Simulation summary

orthorhombic Ta$_2$LiRbO$_6$ (No. 25) was studied in SevenNet-0 (machine-learned potential), where its lowest zone-centre optic mode frequency (negative when imaginary) equals 70.92 cm^-1.
Within r2SCAN, monoclinic VTaZrSi$_6$ (No. 3) is found to have a theoretical band gap of 0.0 eV.
Within PW91, LiReSbBi (I4/mmm) is found to have a cell volume per atom of 23 A^3/atom.
Within PBEsol, monoclinic Ga$_3$PAsSb (No. 8) is found to have an a of 13.43 Å, a unit-cell edge length b of 4.057 Å, a c of 5.725 Å, a crystal density of 5.139 g cm⁻³, an average distance from each atom to its closest neighbor of 2.421 Å and a conventional unit cell angle β of 115.2 degrees.
Within PBE, orthorhombic Sc$_2$PBr$_2$Cl (No. 47) (biaxial ε$_∥$ = +1%, (010) plane) is found to have a cell volume per atom of 25 A^3/atom.
tetragonal perovskite barium titanium oxide (under uniaxial strain of +1.6% in the [001] direction, other dimensions fixed) was studied in SevenNet-l3i5 (machine-learned potential), where its energy relative to the unstrained structure equals 0.970 meV/atom and its uniaxial stress σ (positive in tension) equals 1.390 GPa.
Within PBEsol, SnGe (P3m1) (+2% biaxial strain in the (0001) plane) is found to have a cell volume per atom of 29 A^3/atom.
orthorhombic Ta$_3$Ge$_2$Si$_4$ (No. 42) was studied in PBEsol, where its formation energy from the elements equals -0.4 eV/atom.
TaWO4 (Cmmm) was studied in PBE, where its formation energy from the elements equals -2.2 eV/atom.
Within LDA, orthorhombic indium(III) antimonide (No. 59) (remark: doubtful: it includes the strain energy of another functional's geometry) is found to have a formation energy from the elements of 0.0 eV/atom. In experiments on InSb (zincblende, F-43m), the formation enthalpy is -30.5 kJ/mol, or -0.158 eV/atom (300 K).
Within optB88-vdW, cubic sodium arsenide (No. 225) (-1.5% strain applied along the [110] axis) is found to have a cell volume per atom of 22 A^3/atom. Experiment gives unstrained Na3As (P63/mmc) a volume of 25.17 Å³/atom (diffraction).
Within PBEsol, Ti4Nb3Al9 (P4/mmm) (-1% biaxial strain in the (001) plane) is found to have a theoretical band gap of 0.0 eV.
Within r2SCAN, a sheet of Sn2AsPCl2 (remark: doubtful) is found to have an ionization energy of 6.1 eV.
Within r2SCAN, tetragonal NiKPS$_4$ (No. 136) (biaxial ε$_∥$ = +3%, (001) plane) is found to have a lattice strain perpendicular to the (001) planes of -2.163 %.
Within PBE, La7Mn2Zn (P4/mbm) is found to have a largest single-site spin moment (m$_{max}$) of 2.840 μ_B.
Within PET-OMat-S+D3(BJ) (machine-learned potential), monoclinic ordered SnS$_{0.75}$Se$_{1.25}$ (No. 8) (Cm atomic arrangement with 33% mixed pairs) is found to have a relative energy vs. the Cm ordering with 46% heteroatomic pairs of 3.753 meV/atom.
orthorhombic SnZnMgO$_4$ (No. 74) was studied in LDA, where its conduction-band effective mass equals 0.22 m₀.
ZrTi4N5 (R-3m) (+0.8% biaxial strain in the (10-10) plane) was studied in PBE, where its lattice strain perpendicular to the (10-10) planes equals -0.518 %.
Within r2SCAN, a sheet of CdI2 (+1% biaxial strain in its plane) is found to have an EA of 3.8 eV.
A sheet of Ge2SeTe (-2% uniaxial strain in its plane, at right angles to a shortest lattice vector) was studied in GLLB-SC, where its conduction-band effective mass equals 0.15 m₀.
tetragonal Nb$_2$AlKO$_6$ (No. 123) (in the unit cell of KScNb$_2$O$_6$) was studied in PBE, where its electronic density of states near the Fermi level (within about 0.2 eV) equals 0.209 states/eV per atom.
tetragonal SnCuO$_2$ (No. 107) was studied in PBE+D3(BJ) (remark: doubtful), where its magnetic moment per atom equals 0.1 Bohr magnetons per atom.
Within rigid-ion Morse (force field), cubic Ti$_2$SrCaO$_6$ (No. 225) is found to have a longitudinal wave speed c$_L$ in a polycrystal of 8.245 km s⁻¹, a transverse sound velocity v$_t$ of the polycrystalline aggregate of 4.718 km s⁻¹ and a Debye temperature from elastic constants of 686.5 K.
Within PBE+D3(BJ), monoclinic Se$_5$S (No. 5) is found to have a formation energy from the elements of 0.0 eV/atom.
Within PET-OMAD-S (machine-learned potential), Hf2ZrTiSi4 (Pm) (+1.5% biaxial strain in the (100) plane) is found to have an energy relative to the unstrained structure of 6.821 meV/atom and a mean in-plane stress σ$_∥$ (positive = tensile) of 4.323 GPa.
Within MACE-MPA-0 (machine-learned potential), trigonal Zn$_3$CdMg$_2$Te$_6$ (No. 156) is found to have a lowest zone-centre optic mode frequency (negative when imaginary) of 20.65 cm^-1.
Within spline MEAM (force field), tungsten (biaxial ε$_∥$ = -2%, (001) plane) is found to have an energy relative to the unstrained structure of 24.27 meV/atom and a mean in-plane stress σ$_∥$ (positive = tensile) of -12.30 GPa.
Within r2SCAN+rVV10, SnGe3Br8 (P-6m2) (remark: doubtful: it includes the strain energy of another functional's geometry) is found to have a formation energy from the elements of -0.7 eV/atom.
cubic Cu$_4$AuY (No. 216) (+4.5% biaxial strain parallel to (001), zero out-of-plane strain) was studied in SevenNet-l3i5 (machine-learned potential), where its energy relative to the unstrained structure equals 44.33 meV/atom and its mean in-plane stress σ$_∥$ (positive = tensile) equals 9.198 GPa.
Within PET-OMat-S (machine-learned potential), cubic trimolybdenum silicide (No. 225) is found to have a cell volume per atom of 15 A^3/atom. In experiments on Mo3Si (Pm-3n), the volume is 14.64 Å³/atom (diffraction).
monoclinic Ti$_6$ZrN$_7$ (No. 12) (+1.5% biaxial strain parallel to (001), zero out-of-plane strain) was studied in GFN1-xTB (tight binding), where its energy relative to the unstrained structure equals 8.071 meV/atom and its mean in-plane stress σ$_∥$ (positive = tensile) equals 7.408 GPa.
WCrO4 (Cmmm) was studied in r2SCAN, where its magnetic moment per atom equals 0.7 Bohr magnetons per atom.